Computed values

| Crystal | Symmetry | System | measured | Functional | Remark | Result |
|---|---|---|---|---|---|---|
| AlCu2Ni3 | P-3m1, no. 164 | (0001)-oriented surface, 6.2 Å film | - | DFT-HSE06 | doubtful: it includes the strain energy of another functional's geometry | γ_surf 2.01 J m-2 |
| TaHf2S4Se2 | P-3m1, no. 164 | Sb replacing S (site 2 of 2), 1 in 16 | - | r2SCAN+D3(BJ) | - | density of states N(E) averaged over approximately EF ± 0.4 eV 0.273 states/eV per atom |
| Cu2Bi2Sr2S4TeSe | Amm2, no. 38 | - | - | DFT-r2SCAN | - | average electron effective mass 0.31 mₑ |
| PdAg5 | Cmmm | (100) surface, 6.1 Å film | - | r2SCAN+SOC | doubtful: it includes the strain energy of another functional's geometry | γ_surf 1.14 J m-2 |
| VMoNbS6 | Cm | - | - | DFT-r2SCAN | doubtful: it includes the strain energy of another functional's geometry | E_f -1.07 eV atom⁻¹ |
| In3Pd2Hf3 | P-62m, no. 189 | (10-10)-oriented surface, 19.3 Å film | - | DFT-PBEsol | - | γ_surf 1.84 J m-2 |
| GaCoGe | P4/nmm, no. 129 | (100)-oriented surface, 3.9 Å film | - | DFT-PBEsol | - | density of states N(E) averaged over approximately EF ± 0.2 eV 1.094 states/eV per atom; spin polarization near the Fermi level -15.19 % |
| hexagonal GaTe | P63/mmc | Sc substituting for Te, 1 in 16 | GaTe (P63/mmc): smallest direct gap = 1.45 eV (film, optical transmission) | HSE06+D3(BJ) | - | theoretical maximum bandgap in the neighbourhood of the Fermi energy 0.561 eV; theoretical energy gap between occupied and unoccupied states 0.000 eV |
| Cu4Ag5 | Fmm2, no. 42 | - | - | DFT-PBEsol | - | density of states N(E) averaged over approximately EF ± 0.2 eV 0.267 states/eV per atom |
| BiSc5Se4 | Immm, no. 71 | (001)-oriented surface, 9.7 Å film | - | r2SCAN+SOC | - | γ_surf 0.91 J m-2 |
| Ca3LaPd4 | P4/mmm | Y substituting for La, 1 in 4 | - | DFT-HSE06 | - | energy of substitution -0.30 eV |
| ordered SrMg0.5Zn0.5 | R3m, no. 160 | (11-20)-oriented surface, 9.5 Å film | - | DFT (LDA) | - | work function 3.05 eV |
| In2Cs2As2O | C2/m, no. 12 | - | - | DFT-HSE06 | - | theoretical minimum vertical band gap 1.651 eV |
| HgAg2Pd4 | Immm, no. 71 | - | - | DFT-r2SCAN | - | density of states N(E) averaged over approximately EF ± 0.4 eV 0.670 states/eV per atom; polycrystalline shear modulus in the Voigt-Reuss-Hill approximation 41.07 GPa; Hill Young's modulus EH 112.3 GPa; enthalpy of mixing ΔH_mix from the Immm end members Pd4Ag3 and Pd4Hg3 -5.398 meV atom⁻¹; ν_VRH 0.367; speed of sound (longitudinal, polycrystalline) 3.994 km/s |
| Ga3PtMg | I4mm, no. 107 | Li replacing Mg, 11.1% Li | - | DFT-HSE06 | - | density of states N(E) averaged over approximately EF ± 0.4 eV 0.288 states/eV per atom |
| TaTi3N | Pm-3m, no. 221 | neutral N monovacancy, 40-atom cell | - | DFT-r2SCAN | - | mean radial displacement of the defect's first coordination shell (positive outward) 0.022 Å; displacement d_max of the most displaced host atom 0.045 Å |